Simulation summary

crystal & space group & case & theory & remark & computed band gap [eV] & measured \\
\hline
Ti₃Co₃GeSi₂ & No. 189 & - & LDA (VWN) & - & 0.0 & - \\
ordered ZnSe₀.₂₅S₀.₇₅ & No. 215 & at 5 GPa & HSE06@PBE & - & 3.3 & - \\
C (carbon) & No. 227 & under biaxial strain of +1% in the (111) plane & HSE06@PBE & - & 5.2 & unstrained C (diamond, Fd-3m): band gap = 5.4 eV (298 K) \\
CdZnSe2 & Cm & - & GLLB-SC & - & 1.8 & CdZnSe2 (alloy, F-43m): band gap = 2.1 eV (experimental value quoted from Adachi's 2009 compilation) \\
W₃MoSe₄Te₄ & No. 6 & - & HSE06@PBE & - & 1.3 & - \\
SnAsF & No. 156 & at 2 GPa & LDA & - & 0.0 & - \\
TiNb₄C₂N₃ & No. 166 & at 5 GPa & AM05 & - & 0.0 & - \\
CdO (cadmium(II) oxide) & No. 136 & - & r²SCAN & doubtful: the gap is so narrow that the bands may be crossed or inverted & 0.1 & CdO (rocksalt, Fm-3m): band gap = 0.84 eV (300 K, indirect) \\
SnPtS₂Se₂ & No. 10 & - & GW (G0W0@PBE) & - & 0.8 & - \\
ordered Mg₀.₂₅Zn₀.₇₅O & No. 156 & under biaxial strain of +2.4% in the (0001) plane & GGA-PBEsol & - & 1.1 & Mg0.25Zn0.75O (alloy, wurtzite, P63mc): band gap = 3.8 eV (film, 300 K, optical absorption) \\
Al₄PAs₂Sb & No. 6 & ε_[001] = +0.8%, uniaxial & GGA-PBEsol & - & 0.6 & - \\
ordered CdSe₀.₅Te₀.₅ & No. 160 & - & HSE06 & - & 1.1 & - \\
Ti₂NbS₂Se₄ & No. 156 & constrained to the Ti₂VS₂Se₄ lattice & LAK & - & 0.0 & - \\
HfSnO₄ & No. 30 & - & GW (G0W0@PBE) & - & 4.6 & - \\
HfZr₂CN₂ & No. 107 & under biaxial strain of +1.6% in the (001) plane & GGA-PBE & - & 0.0 & - \\
MgZnSiO₄ & No. 74 & - & HSE06@PBE & - & 5.2 & - \\
ordered In₀.₅Ga₀.₅N & No. 160 & ε_[0001] = +0.5%, uniaxial & HSE06@PBE & - & 1.2 & In0.5Ga0.5N (alloy, wurtzite, P63mc): band gap = 1.75 eV (film, 295 K, optical absorption) \\
ordered In₀.₇₅Ga₀.₂₅Te & No. 156 & - & GW (G0W0@PBE) & - & 0.8 & - \\
ZrGeO₄ (zirconium germanate) & No. 65 & at 1.5 GPa & GW (G0W0@PBE) & - & 2.9 & - \\
InS & P-6m2 & on the lattice of InSe & PBE0 & - & 1.7 & unstrained InS (Pnnm): band gap = 1.9 eV (single crystal, 300 K, optical measurements) \\
chalcopyrite zinc tin phosphide & - & - & HSEsol & - & 1.4 & band gap = 1.45 eV (298 K) \\
Pm & No. 225 & - & r²SCAN & 4f levels left out & 0.0 & Pm (phase not stated): band gap = 0 eV (metallic, no gap) \\
ordered Na₀.₅Li₀.₅Br & No. 123 & constrained to the NaLiCl₂ lattice & HSE06 & - & 6.5 & - \\
TaVCN & No. 25 & ε_[100] = +1.5%, uniaxial & rSCAN & - & 0.0 & - \\